First-principles data

| formula | symmetry | case | functional | calculated widest band gap in the vicinity of the Fermi level [eV] | calculated gap between the highest occupied and lowest unoccupied levels [eV] | lab value |
|---|---|---|---|---|---|---|
| Y3ScO6 | R-3 | In substituting for Sc (site 1 of 2), 1 in 4 | r²SCAN+rVV10 | 4.900 | 4.900 | - |
| Sn4Ge2STe5 | P3m1 | - | HSE12s | 0.391 | 0.391 | - |
| FeSi4P4 | P1 | Rh substitutional on Fe (RhFe), site fraction 1/4 | HSE06 hybrid DFT | 1.803 | 0.000 | undoped FeSi4P4 (P1): band gap 1.18 eV (powder, diffuse reflectance) |
| HfNAt | - | sheet | SOGGA | 1.112 | 1.112 | - |